{"formula": "Sr2Pt3LiSb4", "sg": "P-4m2, No. 115", "xc": "LDA", "near-Fermi-level density of states (DOS, window half-width ≈ 0.2 eV) [states/eV per atom]": 0.361}
{"formula": "ZrRuCoGa", "sg": "F-43m, No. 216", "xc": "PET-OMat-S (machine-learned potential)", "V/N [Å3/atom]": 14.8}
{"formula": "Ti2GaC MAX phase", "sg": "P6_3/mmc, No. 194", "case": "-3% isotropic strain within the (11-20) plane", "xc": "PBEsol", "V/N [Å3/atom]": 12.8}
{"formula": "Ba2YFe3O8", "sg": "P4/mmm, No. 123", "xc": "r2SCAN", "total magnetic moment per atom [μB per atom]": 1.03}
{"formula": "B20 CrGe", "sg": "P2_13, No. 198", "case": "[111] axis strained by +1.5%, remaining dimensions unchanged", "xc": "PBEsol", "nearest-neighbor distance averaged over all atoms [Å]": 2.389, "shortest center-to-vertex distance in the Cr coordination polyhedron [Å]": 2.384, "distance from Cr to its farthest first-shell neighbor [Å]": 2.928}
{"formula": "Cu2ZnSiSe2Te2", "sg": "C2, No. 5", "xc": "PBEsol", "directionally averaged hole effective mass (harmonic mean) [m₀]": 0.348, "G_VRH [GPa]": 27.76, "polycrystalline Young's modulus (Hill) [GPa]": 72.97, "Poisson's ratio (Voigt–Reuss–Hill average)": 0.314, "polycrystalline longitudinal elastic wave velocity v_l [km s⁻¹]": 4.261}
{"formula": "Y2OIBr", "sg": "C2/m, No. 12", "xc": "HSE06+D3(BJ)", "calculated minimum direct band gap [eV]": 0.579}
{"formula": "Co3Cu5", "sg": "Pmm2, No. 25", "xc": "EAM (force field)", "G_VRH [GPa]": 53.71, "polycrystalline Young's modulus (Hill) [GPa]": 142.5, "Poisson's ratio (Voigt–Reuss–Hill average)": 0.327, "polycrystalline longitudinal elastic wave velocity v_l [km s⁻¹]": 4.868, "transverse acoustic velocity v_T in polycrystalline form [km s⁻¹]": 2.469, "Debye temperature from elastic wave velocities [K]": 363.5}
{"formula": "Ni5AlSe2", "sg": "I4/mmm", "case": "+1.5% biaxial strain in the (001) plane", "xc": "rev-vdW-DF2", "calculated VBM–CBM gap [eV]": 0.00}
{"formula": "Sr4Zn", "sg": "I4/mmm", "case": "-1.2% biaxial strain in the (100) plane", "xc": "PET-OMAD-S (machine-learned potential)", "energy relative to the unstrained structure [meV atom⁻¹]": 1.405, "mean in-plane stress σ_∥ (positive = tensile) [GPa]": -0.461}
{"formula": "CsRb2AsO4", "sg": "I-42m, No. 121", "xc": "HSE06", "E_form [eV atom⁻¹]": -1.71}
{"formula": "PuSb", "sg": "Fm-3m, No. 225", "xc": "r2SCAN", "near-Fermi-level density of states (DOS, window half-width ≈ 0.2 eV) [states/eV per atom]": 2.569, "mean Fermi velocity ⟨v_F⟩ [10⁵ m/s]": 1.075, "electron spin polarization in an energy window around E_F [%]": 96.49, "maximum local spin moment [μ_B]": 4.981, "measured": "ordered moment 0.63 μB (for Pu)"}
{"formula": "C3S8", "sg": "P-1, No. 2", "case": "3 GPa", "xc": "r²SCAN+D3(BJ)", "unit-cell edge length a [Å]": 4.033, "cell parameter along the b axis [Å]": 8.897, "lattice constant c [Å]": 11.27, "density [g/cm³]": 2.485, "nearest-neighbor distance averaged over all atoms [Å]": 1.739, "shortest center-to-vertex distance in the S coordination polyhedron [Å]": 1.645, "measured": "C3S8 (P-1): a = 4.42, b = 9.136, c = 11.762 Å (X-ray diffraction, on the paper's own axes)"}
{"formula": "Ga3Cd2", "sg": "R-3m, No. 166", "xc": "r2SCAN", "remark": "doubtful", "near-Fermi-level density of states (DOS, window half-width ≈ 0.2 eV) [states/eV per atom]": 0.345}
{"formula": "Ca2HfO4", "sg": "I4/mmm, No. 139", "xc": "SevenNet-l3i5 (machine-learned potential)", "E_form [eV atom⁻¹]": -3.15}
{"formula": "MgTl2P2", "sg": "P6_3/mmc, No. 194", "xc": "HSE06", "remark": "doubtful: it includes the strain energy of another functional's geometry", "E_form [eV atom⁻¹]": -0.06}
{"formula": "AlIrLi2", "sg": "I4/mmm, No. 139", "xc": "LAK", "remark": "doubtful: it includes the strain energy of another functional's geometry", "E_form [eV atom⁻¹]": -0.38}
{"formula": "MnFeGe2", "sg": "P4/mmm, No. 123", "case": "P4/mmm ordered phase, 67% dissimilar pairs", "xc": "r2SCAN", "near-Fermi-level density of states (DOS, window half-width ≈ 0.4 eV) [states/eV per atom]": 0.856, "electron spin polarization in an energy window around E_F [%]": -23.08, "maximum local spin moment [μ_B]": 2.548}
{"formula": "Mg2Ge2Se3Te3", "sg": "Cm", "case": "-1% biaxial strain in the (001) plane", "xc": "r²SCAN+rVV10", "unit-cell edge length a [Å]": 16.98, "cell parameter along the b axis [Å]": 4.030, "lattice constant c [Å]": 7.819, "density [g/cm³]": 5.064, "nearest-neighbor distance averaged over all atoms [Å]": 2.629, "shortest center-to-vertex distance in the Se coordination polyhedron [Å]": 2.535}
{"formula": "C18H12N2O2", "sg": "C2, No. 5", "xc": "r²SCAN+D3(BJ)", "shortest center-to-vertex distance in the C coordination polyhedron [Å]": 1.079, "distance from C to its farthest first-shell neighbor [Å]": 1.458}
{"formula": "RuNi2Al3", "sg": "P4/mmm", "xc": "PBEsol", "remark": "without LO-TO splitting", "highest phonon wavenumber at q = 0 (without LO–TO splitting) [cm^-1]": 378}
{"formula": "Al2NP", "sg": "Cm, No. 8", "xc": "r2SCAN", "V/N [Å3/atom]": 14.7}
{"formula": "C6H28N6S6Ge2", "sg": "P-1, No. 2", "xc": "MACE-MPA-0 (machine-learned potential)", "G_VRH [GPa]": 4.40, "polycrystalline Young's modulus (Hill) [GPa]": 12.00, "Poisson's ratio (Voigt–Reuss–Hill average)": 0.365, "polycrystalline longitudinal elastic wave velocity v_l [km s⁻¹]": 3.633, "transverse acoustic velocity v_T in polycrystalline form [km s⁻¹]": 1.676, "Debye temperature from elastic wave velocities [K]": 248.8}
{"formula": "Li3MgIn4", "sg": "P-4m2, No. 115", "xc": "PET-OMAD-S (machine-learned potential)", "E_form [eV atom⁻¹]": -0.21}
{"formula": "Ce2CN2O2", "sg": "P-3m1, No. 164", "xc": "mTASK", "total magnetic moment per atom [μB per atom]": 0.29}
{"formula": "Ca3YNP2", "sg": "Immm, No. 71", "case": "in the unit cell of Ca3LaNP2", "xc": "HSEsol", "calculated minimum direct band gap [eV]": 1.706}
{"formula": "monoclinic Cu2GeS3", "sg": "Cc, No. 9", "case": "(100) in-plane biaxial strain of -3%, no out-of-plane cell relaxation", "xc": "r2SCAN", "directionally averaged hole effective mass (harmonic mean) [m₀]": 0.366, "mean in-plane stress σ_∥ (positive = tensile) [GPa]": -6.806}
{"formula": "Mg3SnSe2Te2", "sg": "R3m, No. 160", "case": "+1.2% isotropic strain within the (11-20) plane", "xc": "HSE06", "calculated minimum direct band gap [eV]": 1.742}
{"formula": "K2Ti4O9", "sg": "C2/m", "case": "at 12 GPa", "xc": "PBEsol", "calculated minimum direct band gap [eV]": 3.229, "measured": "K2Ti4O9 (C2/m) at ambient pressure: band gap 3.54 eV (optical absorption edge)"}
{"formula": "CdS", "sg": "R3m, No. 160", "case": "uniaxially strained by +1.5% along [1-100]", "xc": "PBEsol", "directionally averaged hole effective mass (harmonic mean) [m₀]": 0.319, "energy relative to the unstrained structure [meV atom⁻¹]": 0.755, "tension-positive uniaxial stress [GPa]": 0.759, "measured": "unstrained CdS (phase not stated): hole mass 0.8 m_e (weighted average)"}
{"formula": "MgZn2HgS4", "sg": "I-4, No. 82", "xc": "PBEsol", "directionally averaged hole effective mass (harmonic mean) [m₀]": 0.364}
{"formula": "zircon LuVO4", "case": "-3% isotropic strain within the (001) plane", "xc": "PBEsol", "remark": "doubtful", "directionally averaged hole effective mass (harmonic mean) [m₀]": 6.608}